DFT results

When Sb substituting for P (next to 2 Al and 2 Ga) in GaAl3N2P2 (Pm) (1 in 8) is calculated with DFT-PBE, the lattice constant a is 5.750 Å, the lattice constant b is 3.522 Å, the lattice constant c is 6.151 Å, the mean distance from the doped site to its 4 nearest neighbours is 2.545 Å and the change in volume per atom is 2.401 %.
We ran DFT-PBEsol on monoclinic Ag$_{2}$CO$_{3}$ and found that its lattice constant a is 3.131 Å, its lattice constant b is 9.591 Å, its lattice constant c is 4.940 Å, its density is 6.201 g/cm³, its mean distance to the nearest neighbour is 1.589 Å and its β of the conventional cell is 95.56 °. Experimentally, it has a = 4.852, b = 9.549, c = 3.254 Å (295 K, synchrotron X-ray powder diffraction, on the paper's own axes) and a density of 6077 kg/m³, or 6.077 g/cm³ (298 K).
When Ge substituting for As ($\mathrm{Ge_{As}}$) in Cu$_{4}$SbAs (P4mm, #99) (1 of 4 replaced) is calculated with DFT-PBEsol, the lattice constant a is 3.860 Å, the lattice constant c is 5.957 Å, the mean distance from the doped site to its 9 nearest neighbours is 2.629 Å and the change in volume per atom is -0.164 %.
When SnGe$_{3}$Si$_{2}$N$_{8}$ (Pm, #6) is calculated with DFT-PBEsol, the lattice constant a is 7.973 Å, the lattice constant b is 3.074 Å and the lattice constant c is 8.077 Å.
We ran PBE+D3(BJ) on Hf$_{4}$ZrTi$_{3}$S$_{16}$ (P$\bar{3}$m1, #164) and found that its lattice constant a is 7.059 Å and its lattice constant c is 11.34 Å.
We ran DFT-PBE on LiB$_{4}$Ge (Pmmm, #47) and found that its lattice constant a is 3.047 Å, its lattice constant b is 3.619 Å and its lattice constant c is 5.178 Å.
We ran DFT-PBE on AgSnSe2 (R-3m) and found that its lattice constant a is 4.065 Å, its lattice constant c is 19.78 Å, its density is 6.767 g/cm³, its mean distance to the nearest neighbour is 2.853 Å and its shortest distance between two atoms is 2.837 Å. Measurements on AgSnSe2 (cubic, Fm-3m) find a density of 6.98 g/cm³ (X-ray density).
When CdZnO$_{2}$ (P3m1, #156) is calculated with DFT-PBEsol, the lattice constant a is 3.379 Å and the lattice constant c is 5.636 Å.